At the PBEsol level, FeIr₃ (Pm3̄m) (remark: not the ground state) shows a volume per atom of 13.4 Å3/atom.

At the PBEsol level, Ir₈GeSi₇ (Cm) shows a volume per atom of 14.2 Å3/atom.

According to PBE, LiInPCl (P-6m2) has a volume per atom of 27.0 Å3/atom.

According to CHGNet 0.3.0+D3(BJ) (machine-learned potential), zinc-blende AlAs (F-43m) has a volume per atom of 22.5 Å3/atom. In the lab, it shows a volume of 22.67 Å³/atom (diffraction).

According to PET-OMAD-S (machine-learned potential), HfZr₂TiO₈ (P4̄2m) (at 10 GPa) has a volume per atom of 10.2 Å3/atom.

According to PBE, PbSi (I4̄m2) has a volume per atom of 24.5 Å3/atom.

At the PBEsol level, B1 AgCl shows a volume per atom of 20.4 Å3/atom. When it is measured, the volume is 21.33 Å³/atom (diffraction).

At the SevenNet-0 (machine-learned potential) level, HfMoN₂ (P6̄m2) shows a volume per atom of 10.6 Å3/atom.

At the PBEsol level, ZrTeO4 (Cmmm) shows a volume per atom of 13.5 Å3/atom.

According to LDA, PdAl₂Si₂ (P3̄m1) has a volume per atom of 16.6 Å3/atom.

According to vdW-DF-cx, ZrSiC₂ (R3m) has a volume per atom of 13.4 Å3/atom.

At the PBE level, A15 V₃Sb shows a volume per atom of 15.0 Å3/atom. In experiments on it, the volume is 15.07 Å³/atom (diffraction).